Simulation summary

optB88-vdW run on rhombohedral CS14 (space group R-3m), under an applied pressure of 0.5 GPa finished: volume = 24 Å³/atom [measured: CS14 (R-3m) at ambient pressure: volume 25.30 Å³/atom (diffraction)]
DFT (LDA) run on cubic Pd2Si (space group Fm-3m) finished: volume = 15 Å³/atom [measured: Pd2Si (P-62m): volume 13.94 Å³/atom (diffraction)]
DFT-PBEsol run on rhombohedral TiWRuCo3 (space group R3m) finished: volume = 12 Å³/atom
DFT-PBEsol run on rhombohedral Mo2CoPtAl8 (space group R3), under biaxial strain of -1.5% in the (10-10) plane finished: volume = 14 Å³/atom
DFT-r2SCAN run on cubic ZnRhTe (space group F-43m) finished: volume = 19 Å³/atom
DFT-PBEsol run on orthorhombic Ba2RhPdSn4 (space group Amm2), under an applied pressure of 1.5 GPa finished: volume = 26 Å³/atom
MEAM (force field) run on triclinic Pt7Ni4 (space group P-1), under biaxial strain of -1% in the (010) plane finished: volume = 14 Å³/atom
DFT-PBEsol run on cubic HfNi4Cd (space group F-43m) finished: volume = 13 Å³/atom
DFT-PBE run on tetragonal Nb9Fe2Co2Si (space group I4/mcm) finished: volume = 16 Å³/atom
DFT-HSE06 run on Sc2Se3 (space group Immm) finished: volume = 34 Å³/atom
HSE06+D3 run on triclinic C18H10S4 (space group P-1), under an applied pressure of 2 GPa finished: volume = 11 Å³/atom
CHGNet 0.3.0 (machine-learned potential) run on MgCu2TiTe4 (space group Pmm2) finished: volume = 29 Å³/atom
r²SCAN+D3(BJ) run on monoclinic C5H10F6N2O4Se2 (space group P2_1/c) finished: volume = 11 Å³/atom
SevenNet-0 (machine-learned potential) run on hexagonal BaFe4O7 (space group P6_3/m) (remark: not the ground state) finished: volume = 14 Å³/atom [measured: volume 13.27 Å³/atom (diffraction)]
PET-OMat-S (machine-learned potential) run on orthorhombic FeCoPtNi (space group Pmmm), under biaxial strain of +1% in the (001) plane finished: volume = 13 Å³/atom
DFT-PBEsol run on PbO2 (space group Fm-3m) finished: volume = 13 Å³/atom [measured: PbO2 (P42/mnm): volume 13.87 Å³/atom (diffraction)]
PET-OMAD-S (machine-learned potential) run on orthorhombic NbPt (space group Pmma) finished: volume = 16 Å³/atom
HISS run on cubic Ba4Pt (space group Pm-3m), under biaxial strain of -0.75% in the (001) plane finished: volume = 53 Å³/atom
SevenNet-0+D3(BJ) (machine-learned potential) run on monoclinic ordered CuInSi0.5Ge0.5Se4 (space group C2) finished: volume = 25 Å³/atom
DFT-PBEsol run on rhombohedral BiOF (space group R-3m), under an applied pressure of 9 GPa finished: volume = 14 Å³/atom [measured: BiOF (P4/nmm) at ambient pressure: volume 14.66 Å³/atom (diffraction)]
EAM (force field) run on tetragonal WPd8 (space group I4/mmm) finished: volume = 15 Å³/atom
DFT-PBEsol run on Ba6MoW3O18 (space group R3) finished: volume = 14 Å³/atom
DFT-r2SCAN run on rhombohedral ordered In0.4Al0.6P (space group R3m), under biaxial strain of +0.75% in the (10-10) plane finished: volume = 23 Å³/atom
DFT-HSE06 run on tetragonal CuZrP2 (space group P4/nmm), under an applied pressure of 6 GPa finished: volume = 14 Å³/atom
DFT (LDA) run on tetragonal Na2AlH5 (space group P4/mmm), under biaxial strain of +3.6% in the (110) plane finished: volume = 12 Å³/atom
DFT-r2SCAN run on BaAlGeF (space group P4/nmm) finished: volume = 22 Å³/atom
HSE06+D3 run on trigonal ordered In0.875Ga0.125Te0.375Se0.625 (space group P3m1) finished: volume = 32 Å³/atom
DFT (LDA) run on hexagonal SrAuAs (space group P-6m2) finished: volume = 24 Å³/atom
rVV10 run on monoclinic C7H8N4O (space group P2_1) finished: volume = 9 Å³/atom
HSE06+D3 run on trigonal Sc2H2IBr3 (space group P3m1) finished: volume = 21 Å³/atom
MACE-MPA-0 (machine-learned potential) run on trigonal TiMoTaC3 (space group P3m1), uniaxial strain ∥ [0001]: -2% finished: volume = 11 Å³/atom
DFT-PBEsol run on hexagonal Y6NiGe2 (space group P-62m), under biaxial strain of +2% in the (10-10) plane finished: volume = 24 Å³/atom